DFT results

formula; space group; system; theory; remark; top optical phonon [cm-1]; observed
wurtzite GaN; P6₃mc, no. 186; -; revPBE; without LO-TO splitting; 643; highest zone-centre phonon 692 cm⁻¹ (300 K, inelastic x-ray scattering)
Al₂AsSb; P4/mmm, no. 123; -; DFT (LDA); without LO-TO splitting; 273; -
HfSnSSe₃; P3m1, no. 156; at 4.5 GPa; DFT (LDA); without LO-TO splitting; 346; -
CaPdBr₆; R3̄, no. 148; -; RPBE; without LO-TO splitting; 210; -
tiemannite (HgSe); -; -2.4% equibiaxial strain in (111); DFT-PBEsol; without LO-TO splitting; 136; unstrained HgSe (F-43m): highest zone-centre phonon 132 cm⁻¹ (far-infrared reflectivity)
GeSi₆C₇; I4̄m2, no. 119; -; PET-OMat-S (machine-learned potential); without LO-TO splitting; 917; -
HfTaNb₂N₄; P2/m, no. 10; -; PET-OMat-S (machine-learned potential); without LO-TO splitting; 532; -
ScPb₂NbO₆; Amm2, no. 38; -; MACE-MPA-0 (machine-learned potential); without LO-TO splitting; 696; -
Al₄Te₂SeS; P3m1, no. 156; at 8 GPa; PBE+D3(BJ); without LO-TO splitting; 508; -
CdHgZnS₃; P3m1, no. 156; -; Stillinger-Weber (force field); without LO-TO splitting; 444; -
calcite-type VBO₃; -; -; MACE-MPA-0 (machine-learned potential); without LO-TO splitting; 1042; -
rock-salt HfN; Fm-3m; at 6 GPa; CHGNet 0.3.0 (machine-learned potential); without LO-TO splitting; 265; -